Simulation summary

r2SCAN+D3(BJ) predicts that Ga2NP [P-6m2] has a volume per atom of 19.9 A^3/atom.

DFT (r2SCAN) predicts that Ge2SiC [Cm] (+3% uniaxial strain along [001]) has a volume per atom of 16.3 A^3/atom.

rev-vdW-DF2 predicts that Sn3GeO4 [Cm, monoclinic] (at 4 gigapascals) has a volume per atom of 15.5 A^3/atom.

PET-OMat-S (machine-learned potential) gives AlPtMo6 [Pm-3, cubic] (under uniaxial strain of -3% in the [110] direction) a volume per atom of 15.4 A^3/atom.

DFT-PBE gives ZrTiC2 [P4/mmm, tetragonal] a volume per atom of 11.7 A^3/atom.

DFT-PBE predicts that Pb2In3 [C2/m, monoclinic] has a volume per atom of 29.1 A^3/atom.

DFT-PBEsol predicts that SnPbOCl2 [Pmmn, orthorhombic] has a volume per atom of 22.4 A^3/atom.

DFT-PBEsol predicts that 3C-SiC (under uniaxial strain of +3.6% in the [110] direction) has a volume per atom of 10.7 A^3/atom. Experiment gives unstrained SiC (F-43m) a volume of 10.35 Å³/atom (diffraction).

MACE-MPA-0 (machine-learned potential) gives Si3Ge [P3m1] (at 1.5 GPa) a volume per atom of 20.8 A^3/atom.

DFT-PBEsol predicts that TiTa2Si6 [C222] (-3% uniaxial strain along [010]) has a volume per atom of 13.9 A^3/atom.

DFT (LDA) gives Ru2Hf2AsP [P-6, hexagonal] a volume per atom of 15.0 A^3/atom.

PET-OMat-S (machine-learned potential) gives Si3Sb4 [P63/m] a volume per atom of 33.0 A^3/atom.

DFT-PBEsol gives SnPbO3 [Amm2, orthorhombic] (biaxially strained by +1.5% in the (010) plane) a volume per atom of 14.1 A^3/atom. Experiment gives unstrained SnPbO3 (Fd-3m) a volume of 15.39 Å³/atom (diffraction).

AM05 predicts that Ti4CoAl7 [Imm2] has a volume per atom of 15.0 A^3/atom.

PET-OMat-S (machine-learned potential) predicts that Pb2MgMoO6 [I4/m] has a volume per atom of 13.0 A^3/atom.

GFN1-xTB (tight binding) gives Mo2S3Se [P3m1, trigonal] (under uniaxial strain of -3% in the [0001] direction) (remark: doubtful: it relaxed to a cell whose proportions differ from the given one's by over 8%) a volume per atom of 18.0 A^3/atom.